Calculated properties

| formula | symmetry | case | functional | theoretical band gap [eV] | measured |
|---|---|---|---|---|---|
| rhombohedral LaAlO₃ | No. 167 | fixed DyAlO₃ cell | HSE | 5.41 | unstrained LaAlO3 (R-3c): band gap 5.6 eV (single crystal, optical measurement) |
| CsCl-type CsBr | - | - | GW (G0W0@PBE) | 6.50 | band gap 7.3 eV (CsCl type, mostly low-temperature values) |
| Mg4As2S | P-6m2 | P-6m2 order with 100% unlike pairs | GGA-PBEsol | 0.55 | - |
| HfZrSO | No. 156 | - | HSE | 0.00 | - |